DFT results

1. SnPSe3 (space group P21/c), -1% uniaxial strain along [100]: HSEsol calculated minimum direct band gap 2.028 eV [experiment: unstrained SnPSe3 (P21/c): band gap = 1.73 eV (single crystal)]
2. SnGe (space group F-43m), at 3 GPa: PBE calculated bandgap 0.00 eV
3. Ta2ZnSn (space group Pmmm): PBE wavenumber of the lowest-lying optical phonon at the Brillouin zone centre (negative if imaginary) -44.46 cm⁻¹
4. Nb3Mo4 (space group C2/m): revPBE DOS near E_F (about ±0.2 eV) 0.537 states/eV per atom
5. ordered Sn0.5Ge0.5S0.5Se0.5 (space group Pmc2_1), -2% isotropic strain within the (001) plane: optB88-vdW average volume per atom 25.4 Å3/atom
6. Ni2AuSn (space group Cmcm), +1.2% uniaxial strain along [100]: PBE calculated bandgap 0.00 eV
7. SiO2 (space group P6322), at 4 GPa: PBE average volume per atom 14.7 Å3/atom [experiment: SiO2 (P3221) at ambient pressure: volume = 12.56 Å³/atom (298 K, diffraction)]
8. Bi2Te3, two-dimensional crystal: PBEsol ⟨d_NN⟩ 3.076 angstrom, thickness d from the bottommost to the topmost atom 7.505 angstrom, a-axis lattice constant 4.337 angstrom, average first-shell bond length around the Te site 3.132 angstrom